First-principles data

| Compound | Symmetry | System | Method | Remark | Result | observed |
|---|---|---|---|---|---|---|
| monoclinic NiFeW₄B₄ | #12 | - | revPBE | - | volume 11 Å³ per atom | - |
| trigonal AlGa₂BAs₄ | #156 | -4.5% [11̄00] uniaxial strain, lateral dimensions fixed | GFN1-xTB (tight binding) | - | lowest optical phonon at the zone centre (negative if imaginary) 17.36 cm⁻¹ | - |
| tetragonal Ti₂PbSrO₆ | #123 | - | HSE03 | - | calculated smallest direct gap 3.054 eV | - |
| alpha-Si₃N₄ | #159 | under biaxial strain of -3% in the (0001) plane | PBEsol | doubtful | energy relative to the unstrained cell 29.41 meV/atom | - |
| orthorhombic SnSi₃O₈ | #42 | under an applied pressure of 2 GPa | WC | - | mean electron mass 3.40 electron masses | - |
| TiPt3Si4 | Pm | - | PBE | - | volume 16 Å³ per atom | - |
| MoSSe | - | sheet | PBEsol | - | calculated band gap 1.8 eV | - |
| monoclinic AlSc₄YN₆ | #6 | +3.6% [001]/[010] shear strain | TPSS | - | calculated band gap 0.2 eV | - |
| cubic Cr₃CsF₁₀ | #225 | - | PBE+U | - | net moment 0.6 μB per atom | - |
| InGaTe2 | R3m | - | MACE-MPA-0+D3(BJ) (machine-learned potential) | - | volume 32 Å³ per atom | - |
| tetragonal Cd₅SeTe₄ | #139 | - | PET-OMAD-S (machine-learned potential) | without LO-TO splitting | top optical phonon 145 cm⁻¹ | - |
| orthorhombic CrRb₇As₄ | #31 | - | PBE | - | lattice constant a 10.76 Å; lattice constant b 9.588 Å; lattice constant c 8.724 Å | - |
| Pd2Ni2GeSi3 | Pm | - | PBE | - | volume 14 Å³ per atom | - |
| monoclinic CrMo₃N₄ | #10 | - | PBEsol | doubtful | density of states within about 0.2 eV of the Fermi level 0.525 states/eV per atom | - |
| SiO2 | Cc | - | PBE+D2 | - | calculated smallest direct gap 5.568 eV | SiO2 (P42/mnm): optical gap 8.75 eV (single crystal, 290 K, optical absorption threshold) |
| orthorhombic ZnGeN₂ | - | under biaxial strain of +1.5% in the (001) plane | MACE-MPA-0 (machine-learned potential) | - | volume 12 Å³ per atom | unstrained ZnGeN2 (Pna21): volume 11.40 Å³/atom (diffraction) |